1. trigonal AlBNP [P3m1], +2% biaxial strain in the (0001) plane, other dimensions held: DFT (LDA) (remark: without LO-TO splitting) ω_max(Γ) 847 cm⁻¹
2. orthorhombic BaO6PbTi2 [Amm2], on the lattice of BaPbSn2O6: DFT (PBEsol) (remark: without LO-TO splitting) ω_max(Γ) 582 cm⁻¹
3. CoCl2 [P-3m1]: rev-vdW-DF2 (remark: without LO-TO splitting) ω_max(Γ) 255 cm⁻¹
4. CdCl2, isolated sheet, +1% uniaxial strain in its plane, at right angles to a shortest lattice vector: DFT (PBE) (remark: without LO-TO splitting) ω_max(Γ) 222 cm⁻¹
5. CuPt-ordered AsIn2P, -1% biaxial strain in the (0001) plane: DFT (PBEsol) (remark: without LO-TO splitting) ω_max(Γ) 307 cm⁻¹
6. orthorhombic CSi [Pmma]: GFN1-xTB (tight binding) (remark: without LO-TO splitting) ω_max(Γ) 1036 cm⁻¹; vs experimental value: CSi (3C (zinc blende), F-43m): highest zone-centre phonon = 797.5 cm⁻¹ (292 K, FTIR reflectance)
7. BaWSb2 [I4/mmm]: MACE-MPA-0 (machine-learned potential) (remark: without LO-TO splitting) ω_max(Γ) 155 cm⁻¹
8. rhombohedral GeMnO3 [R3c]: rigid-ion Morse (force field) (remark: not the ground state; doubtful; without LO-TO splitting) ω_max(Γ) 939 cm⁻¹
9. rhombohedral AlAsBiIn [R3m]: WC (remark: without LO-TO splitting) ω_max(Γ) 341 cm⁻¹
10. monoclinic BGaSb2 [C2/m]: SevenNet-0 (machine-learned potential) (remark: without LO-TO splitting) ω_max(Γ) 423 cm⁻¹
11. orthorhombic AlCu2Ni [Cmmm]: PET-OMat-S (machine-learned potential) (remark: without LO-TO splitting) ω_max(Γ) 316 cm⁻¹
12. trigonal AsGa2P [P3m1]: PBE+D3(BJ) (remark: without LO-TO splitting) ω_max(Γ) 355 cm⁻¹
13. L10 InMg, -2% biaxial strain in the (110) plane: AM05 (remark: without LO-TO splitting) ω_max(Γ) 225 cm⁻¹
14. trigonal CGeOSr [P3m1], on the lattice of SrSnCO: DFT (PBEsol) (remark: without LO-TO splitting) ω_max(Γ) 483 cm⁻¹
15. rutile O2Ti [P42/mnm], +3% shear strain between [100] and [001]: DFT (PBEsol) (remark: without LO-TO splitting) ω_max(Γ) 794 cm⁻¹; vs experimental value: unstrained O2Ti (rutile, P42/mnm): highest zone-centre phonon = 826 cm⁻¹ (B2g, highest Raman-active mode)
16. orthorhombic Ge3Pb4Sn3 [Imm2]: DFT (PBE) (remark: without LO-TO splitting) ω_max(Γ) 204 cm⁻¹